DFT results

r2SCAN predicts that GaBi3Se6 in P2_1/m, monoclinic has a theoretical density of 6.55 g/cm³, an energy relative to competing phases of 17 meV per atom and a cohesive energy (E_coh) of 2.97 eV atom⁻¹.
r²SCAN+U gives RbVF3 in Pm-3m a V/N of 14.7 Å^3/atom. In experiments on it, the volume is 14.63 Å³/atom (diffraction).
r2SCAN predicts that Sc2PdO4 in Pbcn, orthorhombic has a calculated band-gap energy of 0.57 eV.
r2SCAN predicts that hafnium oxysulfide in P2_13, cubic has a modulus of rigidity of 65 GPa and a modulus of elasticity in tension of 170 GPa.
r²SCAN+U+rVV10 gives TaTiF7 in Fmmm, orthorhombic an E_f of -3.41 eV atom⁻¹.
r2SCAN gives AgCaLi3SeI4 in P3m1, trigonal a V/N of 31.7 Å^3/atom.
r²SCAN+rVV10 predicts that Hf2PNSe in P-3m1, trigonal has an E_f of -1.61 eV atom⁻¹.
r²SCAN+rVV10 gives Pd3CoMoP5 in P1, triclinic a V/N of 15.0 Å^3/atom.
r2SCAN gives FeLuC in P4_2/mmc, tetragonal a theoretical density of 9.05 g/cm³, an energy relative to competing phases of 34 meV per atom, a cohesive energy (E_coh) of 5.84 eV atom⁻¹ and a N(EF) of 0.34 per eV per atom.
r2SCAN gives Ba3GaTiN4 in C2/c a theoretical density of 5.36 g/cm³, an energy relative to competing phases of 22 meV per atom and a cohesive energy (E_coh) of 4.70 eV atom⁻¹.
r2SCAN gives AuZr in P4/nmm, tetragonal (spin-unpolarized) a theoretical density of 12.01 g/cm³, a cohesive energy (E_coh) of 5.16 eV atom⁻¹ and a N(EF) of 0.517 per eV per atom.
r²SCAN+rVV10 gives Ru3P4 in I4_122, tetragonal a V/N of 14.3 Å^3/atom.